Simulation summary

Q: What does BEEF-vdW give for Rh7Al (Fm-3m) (-2.25% biaxial strain in the (001) plane)?
A: The density of states within about 0.2 eV of the Fermi energy is 1.072 states/eV per atom, the strain-induced change in total energy is 17.36 meV per atom and the half-trace of the in-plane stress tensor (compression negative) is -8.771 GPa.

Task: estimate the DFT (PBEsol) result for trigonal Ca2MgO3 (P-3m1).
Answer: volume 12.2 Å³ per atom

Q: What does PET-OMat-S (machine-learned potential) give for orthorhombic Cd3HgSe2Te2 (Amm2)?
A: The minimum optical phonon frequency ω_min at the Γ point (imaginary modes negative) is 20.38 cm^-1.

Task: estimate the HSE06 hybrid DFT result for monoclinic Nb2Se3 (P2_1/m) (biaxial ε∥ = +2.4%, (100) plane).
Answer: calculated band gap 0.00 eV
In experiments on unstrained Nb2Se3 (P21/m), the band gap is 0 eV (a metal, no gap).

Task: estimate the DFT (PBEsol) result for monoclinic Mn2Hg3Se2Te3 (C2/m).
Answer: density of states within about 0.2 eV of the Fermi energy 0.443 states/eV per atom, electron spin polarization in an energy window around EF -11.54 % and maximum atom-resolved spin moment 2.862 μ_B

Q: What does DFT (PBEsol) give for tetragonal Cs2AgCuBr6 (I4/mmm)?
A: The elastic stiffness constant C44 is 8.54 GPa, the isotropic Poisson ratio (VRH) is 0.280, the polycrystalline P-wave velocity is 2.356 km/s, the shear sound speed (polycrystalline) is 1.302 km/s and the Debye temperature from elastic constants is 138.6 K.

Task: estimate the SevenNet-l3i5 (machine-learned potential) result for rhombohedral YCuO3 (R-3c).
Answer: volume 11.0 Å³ per atom

Q: What does MS-B86bl give for tetragonal Ti3Cu4 (I4/mmm)?
A: The ΔEf is -0.16 eV per atom.
In the lab, it shows a formation enthalpy of -68 kJ/mol (calorimetry).